compound & space group & case & measured & method & remark & result \\
\hline
Ta3Au & P4/mmm & - & - & TPSS & - & near-Fermi-level density of states (DOS, window half-width ≈ 0.2 eV) 0.912 states/eV per atom; Fermi velocity averaged over the Fermi surface 3.793 10⁵ m/s \\
BeCdSn$_2$Bi$_4$ & #82 & - & - & DFT-HSE06 & - & ΔE$_f$ 0.11 eV/atom \\
Cr$_2$Ir & #227 & - & - & PET-OMat-S (machine-learned potential) & - & lowest ω$_{opt}$(Γ) (< 0 if imaginary) 131.9 cm-1 \\
La2CuZn & Pmm2 & - & - & PET-OMat-S (machine-learned potential) & - & volume 25.2 Å³ per atom \\
Cd$_2$LaZn$_3$ & #191 & - & - & DFT-HSE06 & doubtful: it includes the strain energy of another functional's geometry & ΔE$_f$ -0.25 eV/atom \\
ZrPt$_2$S$_2$Se$_4$ & #12 & - & - & rVV10 & - & harmonic average of the effective mass of holes over crystal directions 0.671 m₀ \\
Sc$_3$N$_2$ & #166 & - & - & PET-OMat-S (machine-learned potential) & without LO-TO splitting & maximum zone-center phonon frequency (no LO-TO splitting) 521 cm-1 \\
Ti2MoC2Si & P-6m2 & - & - & DFT-PBEsol & - & resistivity ρ at 300 K 49.4 μΩ cm \\
Pb$_4$Se$_2$STe & #8 & +1% [001] uniaxial strain & - & GFN1-xTB (tight binding) & - & lowest ω$_{opt}$(Γ) (< 0 if imaginary) 32.42 cm-1 \\
Al5P2AsSb2 & R3m & -2% biaxial strain in the (0001) plane & - & DFT-PBEsol & - & computed E$_{gap}$ 0.00 eV \\
NbWB2 & Pmc21 & - & - & DFT-HSE06 & - & near-Fermi-level density of states (DOS, window half-width ≈ 0.2 eV) 0.307 states/eV per atom \\
wurtzite-stannite Cu$_2$CdSiS$_4$ & - & - & band gap = 2.45 eV (orthorhombic) & WC & - & computed minimum vertical band gap 1.235 eV \\
AgBiOTe & #129 & - & - & r2SCAN+D4 & - & computed E$_{gap}$ 0.32 eV \\
Mg$_2$CdZnSe$_4$ & #8 & - & - & DFT-r2SCAN & - & harmonic average of the effective mass of holes over crystal directions 0.456 m₀ \\
Cu4SnSb & P4/mmm & - & - & DFT-PBEsol & - & near-Fermi-level density of states (DOS, window half-width ≈ 0.2 eV) 0.330 states/eV per atom \\
2H-molybdenum ditelluride & #194 & +2.25% strain along [1-100], no Poisson relaxation & unstrained MoTe2 (2H hexagonal, P63/mmc): band gap = 0.83 eV & HSE12s & - & computed E$_{gap}$ 0.99 eV \\
InGaO$_3$ & #54 & - & - & DFT-PBEsol & - & lowest ω$_{opt}$(Γ) (< 0 if imaginary) 48.72 cm-1 \\
Mg$_2$CdSc$_6$Ga$_3$ & #65 & - & - & WC & - & near-Fermi-level density of states (DOS, window half-width ≈ 0.4 eV) 0.757 states/eV per atom \\
BeMgZn2S4 & P-42m & - & - & PBEsol+D3 & - & average electron effective mass 0.22 m₀ \\
In$_3$BSbAs$_3$ & #38 & - & - & DFT-r2SCAN & - & volume 25.8 Å³ per atom \\
LuSBr & Pmmn & on the lattice of TbSBr & - & HISS & - & computed E$_{gap}$ 4.50 eV \\
Nb$_2$Mo$_3$ & #166 & at a pressure of 2 GPa & - & DFT-PBEsol & - & volume 16.0 Å³ per atom \\
Mn2N & P63/mmc & +1.2% biaxial strain in the (0001) plane & - & MACE-MPA-0 (machine-learned potential) & - & lowest ω$_{opt}$(Γ) (< 0 if imaginary) 103.2 cm-1 \\
CuIn5S4Se4 & P-42m & - & - & PET-OMat-S (machine-learned potential) & - & bulk modulus 28 GPa \\
CuHfAs$_2$ & #166 & - & - & SevenNet-l3i5 (machine-learned potential) & doubtful: it relaxed to a cell whose proportions differ from the given one's by over 8% & bulk modulus 103 GPa \\
TiWSSe$_3$ & #156 & - & - & DFT (LDA) & - & ΔE$_f$ -0.89 eV/atom \\
AlSiTe$_3$ & #12 & - & - & r2SCAN0 & - & computed E$_{gap}$ 2.53 eV \\
VMoP$_2$ & #26 & - & - & optB88-vdW & - & near-Fermi-level density of states (DOS, window half-width ≈ 0.2 eV) 0.614 states/eV per atom \\
Cs$_2$ScInTe$_4$ & #5 & - & - & mBEEF & - & computed E$_{gap}$ 2.38 eV \\
cubic Laves phase HfV$_2$ & - & - & volume = 16.54 Å³/atom (diffraction) & r2SCAN+rVV10 & - & volume 16.0 Å³ per atom \\
PdCoO$_2$ delafossite & - & +1.5% strain along [0001], no Poisson relaxation & unstrained PdCoO2 (delafossite, R-3m): highest zone-centre phonon = 730 cm⁻¹ (single crystal) & DFT-PBEsol & without LO-TO splitting & maximum zone-center phonon frequency (no LO-TO splitting) 655 cm-1 \\
LaAu$_2$Ga$_2$ & #139 & - & - & WC & - & near-Fermi-level density of states (DOS, window half-width ≈ 0.2 eV) 0.550 states/eV per atom \\